{"formula": "Hf₂Ti₂NbN₅", "sg": "Cm", "xc": "GGA-PBEsol", "cell length a [angstrom]": 9.767, "unit-cell parameter b [angstrom]": 4.366, "cell parameter along the c axis [angstrom]": 6.911, "ρ_calc [g/cm^3]": 9.796, "avg. NN distance rNN [angstrom]": 2.137, "lattice parameter β (conventional cell) [°]": 134.9}
{"formula": "GaInO3", "sg": "C2/m", "xc": "GGA-PBEsol", "cell length a [angstrom]": 11.23, "unit-cell parameter b [angstrom]": 3.151, "cell parameter along the c axis [angstrom]": 6.757, "ρ_calc [g/cm^3]": 6.668, "avg. NN distance rNN [angstrom]": 1.972, "lattice parameter β (conventional cell) [°]": 104.3}
{"formula": "Ta₂AsP", "sg": "Imm2", "case": "biaxially strained by -1.5% in the (001) plane", "xc": "GGA-PBE", "cell length a [angstrom]": 3.328, "unit-cell parameter b [angstrom]": 3.369, "cell parameter along the c axis [angstrom]": 11.77, "ρ_calc [g/cm^3]": 11.77, "avg. NN distance rNN [angstrom]": 2.546, "shortest center-to-vertex distance in the As coordination polyhedron [angstrom]": 2.593}
{"formula": "RbNaH₂O₂", "sg": "Pm", "xc": "GGA-PBEsol", "cell length a [angstrom]": 4.214, "unit-cell parameter b [angstrom]": 4.015, "cell parameter along the c axis [angstrom]": 5.913, "ρ_calc [g/cm^3]": 2.513, "avg. NN distance rNN [angstrom]": 1.485, "lattice parameter β (conventional cell) [°]": 109.8}
{"formula": "SnSi₂", "sg": "I4̄m2", "xc": "GGA-PBE", "cell length a [angstrom]": 4.135, "cell parameter along the c axis [angstrom]": 17.67, "ρ_calc [g/cm^3]": 3.846, "avg. NN distance rNN [angstrom]": 2.511}
{"formula": "AlTaSe4", "sg": "P-6m2", "case": "at 1 GPa", "xc": "PBE+D3(BJ)", "cell length a [angstrom]": 3.455, "cell parameter along the c axis [angstrom]": 23.65, "ρ_calc [g/cm^3]": 7.115, "avg. NN distance rNN [angstrom]": 2.567, "shortest center-to-vertex distance in the Ta coordination polyhedron [angstrom]": 2.597, "maximum first-shell Ta–neighbour separation r_max [angstrom]": 2.603}
{"formula": "In₅Bi₃", "sg": "I4/mcm", "case": "pressurized to 1 GPa", "xc": "r²SCAN", "cell length a [angstrom]": 8.362, "cell parameter along the c axis [angstrom]": 12.96, "ρ_calc [g/cm^3]": 8.806, "avg. NN distance rNN [angstrom]": 3.186, "shortest center-to-vertex distance in the In coordination polyhedron [angstrom]": 3.159, "maximum first-shell In–neighbour separation r_max [angstrom]": 3.862, "experiment": "In5Bi3 (I4/mcm) at ambient pressure: a = 8.544, c = 12.68 Å (X-ray powder diffraction)"}
{"formula": "Zn4S3O", "sg": "Cm", "xc": "GGA-PBEsol", "cell length a [angstrom]": 13.46, "unit-cell parameter b [angstrom]": 3.666, "cell parameter along the c axis [angstrom]": 6.291, "ρ_calc [g/cm^3]": 4.515, "avg. NN distance rNN [angstrom]": 2.150, "lattice parameter β (conventional cell) [°]": 117.7}
{"formula": "BaCa₃O₄", "sg": "C2/m", "case": "biaxially strained by -2.25% in the (010) plane", "xc": "GGA-PBEsol", "cell length a [angstrom]": 11.37, "unit-cell parameter b [angstrom]": 3.540, "cell parameter along the c axis [angstrom]": 6.046, "ρ_calc [g/cm^3]": 4.460, "avg. NN distance rNN [angstrom]": 2.350, "shortest center-to-vertex distance in the Ba coordination polyhedron [angstrom]": 2.571}
{"formula": "La2WO6", "sg": "I-42m", "case": "-2% biaxial strain in the (001) plane", "xc": "GGA-PBEsol", "cell length a [angstrom]": 4.171, "cell parameter along the c axis [angstrom]": 16.55, "ρ_calc [g/cm^3]": 6.432, "avg. NN distance rNN [angstrom]": 2.055, "shortest center-to-vertex distance in the W coordination polyhedron [angstrom]": 1.787, "maximum first-shell W–neighbour separation r_max [angstrom]": 1.787}
{"formula": "orthorhombic MgSiN₂", "case": "biaxially strained by -2% in the (100) plane", "xc": "GGA-PBEsol", "cell length a [angstrom]": 5.357, "unit-cell parameter b [angstrom]": 6.341, "cell parameter along the c axis [angstrom]": 4.894, "ρ_calc [g/cm^3]": 3.213, "avg. NN distance rNN [angstrom]": 1.811, "shortest center-to-vertex distance in the Si coordination polyhedron [angstrom]": 1.723, "experiment": "MgSiN2 (Pna21): a = 5.272, b = 6.473, c = 4.986 Å (300 K, time-of-flight neutron powder diffraction, on the paper's own axes); unstrained MgSiN2 (Pna21): density 3.12 g/cm³ (X-ray density, X-ray powder diffraction)"}
{"formula": "ZrWC₂", "sg": "Pmm2", "case": "uniaxial strain ∥ [001]: -1%", "xc": "r²SCAN", "cell length a [angstrom]": 2.874, "unit-cell parameter b [angstrom]": 3.081, "cell parameter along the c axis [angstrom]": 5.339, "ρ_calc [g/cm^3]": 10.51, "avg. NN distance rNN [angstrom]": 2.220, "shortest center-to-vertex distance in the Zr coordination polyhedron [angstrom]": 2.332}